First-principles data

- rammelsbergite (NiAs2) [Pnnm], (001) biaxial strain, ε = +1.6%: r2SCAN atomic volume 16.5 Å³ per atom; vs experiment: unstrained NiAs2 (Pnnm): volume 16.29 Å³/atom (diffraction)
- B3N2P [Amm2]: PBE+D3(BJ) atomic volume 11.0 Å³ per atom
- NiCu [Pm-3m]: PBE atomic volume 11.5 Å³ per atom
- In2AlP2As [P3m1], at p = 3 GPa: PBEsol atomic volume 23.5 Å³ per atom
- Ta4WC5 [I4/m], +1.5% [001] uniaxial strain: PBE atomic volume 11.1 Å³ per atom
- B2 CoAl [Pm-3m]: PBE atomic volume 11.6 Å³ per atom
- cubic PbZrO3, relaxed from Pm-3m: r2SCAN+rVV10 atomic volume 14.3 Å³ per atom; vs experiment: PbZrO3 (Pbam): volume 14.27 Å³/atom (100 K, diffraction)
- Nb: PBEsol atomic volume 17.5 Å³ per atom; vs experiment: volume 18.07 Å³/atom (diffraction)
- Mn2Fe2PdNi3 [Pmmm], -1.5% [010] uniaxial strain: PBE atomic volume 12.4 Å³ per atom
- ZrTiInN [P-6m2], (0001) biaxial strain, ε = -0.75%: PBE atomic volume 16.0 Å³ per atom
- Fe2PtPd [Cmcm]: EAM (force field) atomic volume 13.0 Å³ per atom
- Li2SrTaNbO7 [Cmmm]: PBEsol atomic volume 11.7 Å³ per atom
- ordered GaTe0.5Se0.5 [R3m]: PBE+D3(BJ) atomic volume 27.1 Å³ per atom
- ordered Mg0.5Zn0.5S [R3m]: MACE-MPA-0 (machine-learned potential) atomic volume 21.7 Å³ per atom
- PdNi3Si4 [Pm]: GFN1-xTB (tight binding) (remark: doubtful: it relaxed to a cell whose proportions differ from the given one's by over 8%) atomic volume 14.4 Å³ per atom
- W3GeSi5 [Imm2]: MACE-MPA-0 (machine-learned potential) atomic volume 13.8 Å³ per atom
- ordered Hf0.25Ti0.75Si0.75Ge0.25 [Pm], -1% [001] uniaxial strain: PBE atomic volume 15.8 Å³ per atom
- HfGeO4 [Cmmm], -0.75% uniaxial strain along [010]: MACE-MPA-0 (machine-learned potential) atomic volume 11.1 Å³ per atom; vs experiment: unstrained HfGeO4 (I41/a): volume 10.34 Å³/atom (diffraction)
- HfCo4As2 [Pmn2_1]: PBE atomic volume 13.2 Å³ per atom
- PtNiTe2 [R3m], (0001) biaxial strain, ε = -1.6%: PBEsol atomic volume 20.5 Å³ per atom
- body-centered cubic Ni: r2SCAN atomic volume 10.6 Å³ per atom; vs experiment: Ni (Fm-3m): volume 10.94 Å³/atom (293 K, diffraction)
- B33 ZrNi [Cmcm], -0.8% biaxial strain in the (001) plane: EAM (force field) (remark: doubtful: it relaxed to a cell whose proportions differ from the given one's by over 8%) atomic volume 15.7 Å³ per atom; vs experiment: unstrained ZrNi (Cmcm): volume 16.65 Å³/atom (diffraction)
- Ba2TiSnO6 [P4/mmm], -3% biaxial strain in the (110) plane: PET-OMat-S (machine-learned potential) atomic volume 13.3 Å³ per atom
- GaIn3N4 [P3m1]: PET-MAD-S 1.6 (machine-learned potential) atomic volume 14.5 Å³ per atom